crystal  symmetry  system  expt.  functional  remark  result
Mn2RuV  P4/mmm  -  -  TM  not the ground state; doubtful  atomic volume 12.5 Å³/atom
Ni3PdFeRe3  P4mm  -  -  DFT (PBEsol)  -  atomic volume 12.6 Å³/atom
In2Pd2AgNi  P3m1  biaxially strained by +2% in the (11-20) plane, cell otherwise fixed  -  optB86b-vdW  -  average DOS within approximately ±0.2 eV of the Fermi level 0.462 states/eV per atom
RhMn2Se4  C2/m  parallel spin configuration  -  N12  doubtful: it relaxed to a cell whose proportions differ from the given one's by over 8%  atomic volume 16.1 Å³/atom
C9H8BrNO  P-1  under 2 GPa  C9H8BrNO (P-1): a = 7.471, b = 7.526, c = 9.411 Å (298 K, X-ray diffraction, on the paper's own axes)  r²SCAN+D3(BJ)  -  cell parameter a 7.145 Å; b lattice parameter 7.244 Å; unit cell dimension c 8.824 Å; calculated density 2.080 g/cm³; average nearest-neighbor distance 1.180 Å; shortest bond length from C to its first coordination sphere 1.078 Å
Ti2P2O9  P2_1/c  uniaxial ε_[010] = +1.6%, ε⊥ = 0  -  hybrid DFT (HSE06)  -  calculated min. direct gap 4.712 eV
Bi2PrZn3  P-3m1  -  -  PBEsol+SOC  -  average DOS within approximately ±0.2 eV of the Fermi level 1.448 states/eV per atom; largest local magnetic moment (spin contribution) 2.056 μB; highest atom-resolved orbital moment mL in absolute value 2.126 μB
In3Al2B2N7  I4mm  at 9 GPa  -  DFT (r2SCAN)  -  calculated band-gap energy 0.00 eV
trirutile-type Ta2MgO6  -  -  optical gap 4.28 eV (at an unstated temperature, from the absorption edge in transmission, on a single crystal)  hybrid DFT (HSE06)  -  calculated min. direct gap 4.495 eV; hole conductivity effective mass (directional harmonic mean) 1.903 m_e
SiSbTe3  Cm  Cm ordering, 33% unlike pairs  SiSbTe3 (R-3): band gap 0.6 eV (powder, optical absorption edge)  hybrid DFT (HSE06)  -  calculated band-gap energy 0.00 eV
Nb3B4  Immm  biaxially strained by +2% in the (100) plane, cell otherwise fixed  -  MS0  -  average DOS within approximately ±0.2 eV of the Fermi level 0.308 states/eV per atom
Al6CoRh5  Cmmm  -  -  SevenNet-l3i5 (machine-learned potential)  -  modulus of rigidity (Hill average) 56.43 GPa; Hill-averaged Young's modulus 154.8 GPa; ν_VRH 0.371; polycrystalline P-wave velocity 6.003 km/s; aggregate shear-wave velocity VS 2.716 km/s; Debye temperature from elastic constants 384.8 K
NaCs2P  P6_3/mmc  -  -  SevenNet-0 (machine-learned potential)  -  C44 10.09 GPa; ν_VRH 0.310; polycrystalline P-wave velocity 2.732 km/s; aggregate shear-wave velocity VS 1.432 km/s; Debye temperature from elastic constants 141.9 K
MoRuAl  P-6m2  -  -  MACE-MPA-0 (machine-learned potential)  -  C44 21.51 GPa; ν_VRH 0.406; polycrystalline P-wave velocity 6.237 km/s; aggregate shear-wave velocity VS 2.477 km/s; Debye temperature from elastic constants 341.0 K
NiFe3Ir3  Cmcm  -  -  DFT (r2SCAN)  doubtful  atomic volume 12.8 Å³/atom
IrCr5  P4/mmm  -  -  DFT (r2SCAN)  doubtful  E_f 0.01 eV/atom
L12 Al3Ti  -  -3% uniaxial deformation along [110]  -  EAM (force field)  -  strain energy 8.608 meV per atom; applied uniaxial stress (σ > 0 for tension) -5.835 GPa
Pd9AgBi2  P4/mmm  at 8 GPa  -  hybrid DFT (HSE06)  -  average DOS within approximately ±0.4 eV of the Fermi level 0.371 states/eV per atom
Zn6NbZr  Cmmm  P4/mmm-ordered  -  hybrid DFT (HSE06)  -  calculated band-gap energy 0.00 eV
Mn2MoMgB4  Pmmm  -  -  OFR2  -  average DOS within approximately ±0.2 eV of the Fermi level 0.488 states/eV per atom
NiFe2  P-3m1  biaxially strained by -3% in the (11-20) plane, cell otherwise fixed  -  DFT (PBEsol)  -  average DOS within approximately ±0.2 eV of the Fermi level 1.383 states/eV per atom; mean Fermi speed 2.615 10⁵ m/s; largest local magnetic moment (spin contribution) 2.097 μB; avg. in-plane stress (+ = tension) -13.93 GPa
MoCrTa4  Amm2  -  -  MACE-MPA-0 (machine-learned potential)  -  modulus of rigidity (Hill average) 84.82 GPa; Hill-averaged Young's modulus 228.3 GPa; ν_VRH 0.346; polycrystalline P-wave velocity 4.980 km/s; aggregate shear-wave velocity VS 2.419 km/s; Debye temperature from elastic constants 317.0 K
Ag2CuRu2  I4/mmm  -  -  SevenNet-0 (machine-learned potential)  without LO-TO splitting  top zone-centre optical mode 273 cm^-1
Ga2In6N  Fm-3m  -  -  hybrid DFT (HSE06)  doubtful  average DOS within approximately ±0.2 eV of the Fermi level 0.248 states/eV per atom
Ni5HfAs  P4/mmm  -  -  SevenNet-0 (machine-learned potential)  without LO-TO splitting  top zone-centre optical mode 260 cm^-1
MgHCl  P6_3/mmc  biaxially strained by +2.25% in the (11-20) plane, cell otherwise fixed  -  DFT (r2SCAN)  -  hole conductivity effective mass (directional harmonic mean) 0.879 m_e; strain energy 4.659 meV per atom; avg. in-plane stress (+ = tension) 1.769 GPa
VCoSr2O6  Fm-3m  -  -  hybrid DFT (HSE06)  -  calculated band-gap energy 2.63 eV
BiCdIn  Pnma  -  -  DFT (PBEsol)  -  atomic volume 26.5 Å³/atom
CoSi2  C2/m  on the lattice of CoGe2  CoSi2 (Fm-3m): bulk modulus 158 GPa (298 K, 660 A film on Si(100), from fitted C11 and C12, Brillouin scattering)  DFT (r2SCAN)  -  bulk modulus 81 GPa
GaInCu2Pt4  P4/mmm  -  -  PET-MAD-S 1.6 (machine-learned potential)  -  C44 71.34 GPa; ν_VRH 0.346; polycrystalline P-wave velocity 4.031 km/s; aggregate shear-wave velocity VS 1.957 km/s; Debye temperature from elastic constants 267.2 K
SnSi3C2Ge2  Cm  at 1.5 GPa  -  WC  -  atomic volume 16.0 Å³/atom
InB3NP3  Pm  under 12 GPa  -  LAK  -  average DOS within approximately ±0.2 eV of the Fermi level 0.213 states/eV per atom